[PBEsol] AgMnTiS₄ [Imma], zirconium on the titanium site, 1 in 4: lattice constant a = 7.146 Å, lattice constant b = 7.210 Å, lattice constant c = 10.10 Å, mean distance from the doped site to its 6 nearest neighbours = 2.543 Å, change in volume per atom = 1.819 %
[vdW-DF-C09] Y₈P₃Se₄S [R3̄m], neutral selenium self-interstitial, 32-atom cell, from the pure elements (remark: doubtful: it includes the strain energy of another functional's geometry): formation energy = 2.28 eV
[r2SCAN] LaAlSi₂ [P3̄m1]: lattice constant a = 4.171 Å, lattice constant c = 11.54 Å, density = 4.242 g/cm³, mean distance to the nearest neighbour = 2.644 Å, shortest distance between two atoms = 2.411 Å; vs expt.: a = 4.196, c = 11.437 Å (diffraction)
[HSE06] (001)-oriented Sr₃In₂P₄ surface [Pnnm], 6.4 Å film: mean distance to the nearest neighbour = 2.702 Å, distance between the film's outermost nuclei = 4.492 Å, shortest distance between two atoms = 2.500 Å
[MACE-MPA-0 (machine-learned potential)] SrCaSb [I4/mmm]: elastic constant C44 = 20.10 GPa, Poisson's ratio (Hill average) = 0.222, longitudinal speed of sound in a polycrystal = 4.027 km/s, transverse speed of sound in a polycrystal = 2.408 km/s, elastic Debye temperature = 243.0 K
[vdW-DF-cx] (100)-oriented Hg₃STe₂ surface [Imm2], 11.2 Å film (remark: doubtful: it includes the strain energy of another functional's geometry): surface energy = 0.26 J/m²
[BEEF-vdW] Ni₆Fe₄CoPt [P1] (remark: doubtful: it includes the strain energy of another functional's geometry): energy of mixing from Ni3Fe2Co and Ni3Fe2Pt in the Cm structure = 4.557 meV/atom
[HSE03] (110)-oriented Co₂PtNi₂ surface [I4/mmm], 5.5 Å film (remark: doubtful: the run may have ended in a false, metastable or unconverged electronic or spin state): density of states within about 0.2 eV of the Fermi level = 0.273 states/eV per atom, spin polarisation near the Fermi level = 2.56 %, largest spin moment on one atom = 2.228 μB
[rMS-RPBEl] Heusler HfNi2Al [Fm-3m]: density of states within about 0.4 eV of the Fermi level = 0.660 states/eV per atom
[PBEsol] Tl₂MnCl₂Br₄ [I4/mmm]: electron effective mass = 0.51 electron masses
[HSE06] MnRh5In4 [P4/mmm], (101) surface, 9.3 Å film: magnetic moment = 0.48 μB per atom
[PBEsol] Nb₂Co, (101) surface slab, about 10 Å thick, with Ni for the outermost Co: mean distance to the nearest neighbour = 2.489 Å, height between the outermost atoms = 7.954 Å, distance from a replaced site to the nearest atom of the rest of the film = 2.464 Å
[r2SCAN] BaRu₂As₂, (101) surface slab, about 8 Å thick (on the ordered crystal's own axes), with P for the outermost As: work function = 3.96 eV
[MACE-MPA-0 (machine-learned potential)] MnAg2Au6Cu2 [C2/m]: bulk modulus = 117 GPa
[r2SCAN] (001)-oriented NbAu₄ surface [I4/mmm], 10.2 Å film: surface energy = 0.90 J/m²
[r2SCAN] 6R-CaSi2 [R-3m]: volume = 21.9 Å³ per atom; vs expt.: CaSi2 (P-3m1): volume 22.25 Å³/atom (diffraction)
[PBEsol] CsSmS2 [R-3m], (11-20) surface, 4.2 Å film: surface energy = 0.46 J/m²
[r2SCAN] TiNbRu2 [P4/mmm], V substituting for Nb, 1 in 8 (remark: doubtful: the cells may differ in a second way, such as a distortion that only some of them made, so their differences needn't come from the stated change): density of states within about 0.4 eV of the Fermi level = 0.738 states/eV per atom
[optB88-vdW] (010)-oriented LuO₂ surface [C2/m], 7.1 Å film: theoretical smallest direct gap = 2.512 eV
[PBEsol] La₂ScTiO₆ [P2₁/c]: magnetic moment = 0.09 μB per atom
[HSE06] Sc₂Ag₃Ga₂ [Cmmm]: density of states within about 0.2 eV of the Fermi level = 0.445 states/eV per atom
[r2SCAN+D3(BJ)-ATM] TiVO₄ [Pmma]: formation energy = -2.96 eV per atom
[MN12-SX] Mg₂AgInS₄ [Fmm2]: onset of strong absorption (10 per μm) = 3.742 eV, reflectance at 589 nm = 15.68 %, refractive index at 589 nm = 2.311, extinction coefficient at 589 nm = 0.000, refractive index at 193 nm = 2.626, extinction coefficient at 193 nm = 0.947
[PBEsol] CsRbCaCl₄ [I4mm]: formation energy = -2.24 eV per atom
[PBEsol] (100)-oriented CrRh₃ surface [I4/mmm], 7.5 Å film: magnetic moment = 0.36 μB per atom
[HSE06] CaTi2O4-type magnesium aluminate, manganese on the magnesium site, 1 in 6: theoretical widest gap near the Fermi level = 5.223 eV, theoretical gap between filled and empty levels = 5.223 eV, net spin moment of the cell = 5 μB, largest spin moment on one atom = 4.350 μB
[PBEsol] LaPt₂SnP [Cmme], carbon on the phosphorus site, 1 in 6: substitution energy = 3.56 eV
[r2SCAN] (110)-oriented HfTi₂V₂N₅ surface [I4/mmm], 6.3 Å film: density of states within about 0.2 eV of the Fermi level = 0.649 states/eV per atom
[r2SCAN] (101̄0)-oriented Sc₂Co₃Si surface [P6₃/mmc], 4.3 Å film: density of states within about 0.2 eV of the Fermi level = 0.748 states/eV per atom, largest spin moment on one atom = 1.797 μB
[GAM] InGaAsSb [P1], neutral arsenic-on-gallium antisite defect (next to 3 As and 1 Sb), 32-atom cell: theoretical widest gap near the Fermi level = 0.468 eV, theoretical gap between filled and empty levels = 0.468 eV
[HSE06] (112̄0)-oriented Mo₃MnGa₂C₂ surface [P3m1], 4.5 Å film: magnetic moment = 0.53 μB per atom
[HSE06] (101̄1)-oriented CaMg₃ surface [P6₃/mmc], 11.8 Å film: density of states within about 0.2 eV of the Fermi level = 0.539 states/eV per atom